- HfTa<sub>3</sub>Ga<sub>2</sub>N<sub>2</sub> (P3m1): DFT-PBEsol cell volume per atom 13.9 A^3/atom
- tetradymite-type Sb2SeTe2 (R-3m): sX-LDA cell volume per atom 28.9 A^3/atom; vs expt.: volume = 30.32 Å³/atom (302 K, diffraction)
- TaNb<sub>3</sub>CN<sub>3</sub> (P3m1): SevenNet-0 (machine-learned potential) cell volume per atom 13.7 A^3/atom
- Rb2LiBi (Cmcm): PET-OMat-S (machine-learned potential) cell volume per atom 42.7 A^3/atom
- ScCo<sub>2</sub>Pb (Fm-3m): r2SCAN+rVV10 cell volume per atom 15.4 A^3/atom
- ordered GaTe<sub>0.125</sub>Se<sub>0.875</sub> (P3m1), uniaxial [11-20] strain of +1.5%: PET-MAD-S 1.6+D3(BJ) (machine-learned potential) cell volume per atom 25.3 A^3/atom
- CdZn2Se3 (Imm2), at 4 GPa: vdW-DF-C09 cell volume per atom 23.4 A^3/atom
- Y<sub>3</sub>ScO (Pm-3m): DFT-PBEsol cell volume per atom 22.1 A^3/atom
- WSSe (R3m), (0001) biaxial strain, ε = +1%: SevenNet-0+D3(BJ) (machine-learned potential) cell volume per atom 18.7 A^3/atom
- AgAuAl<sub>2</sub>S<sub>4</sub> (I-4): hybrid DFT (HSE06) cell volume per atom 21.1 A^3/atom
- molybdenum ditelluride (MoTe<sub>2</sub>) (P-6m2), (0001) biaxial strain, ε = +2%: rev-vdW-DF2 cell volume per atom 29.3 A^3/atom; vs expt.: unstrained MoTe2 (P63/mmc): volume = 24.96 Å³/atom (diffraction)
- IrAsTe (Pmn21): DFT-PBEsol cell volume per atom 20.3 A^3/atom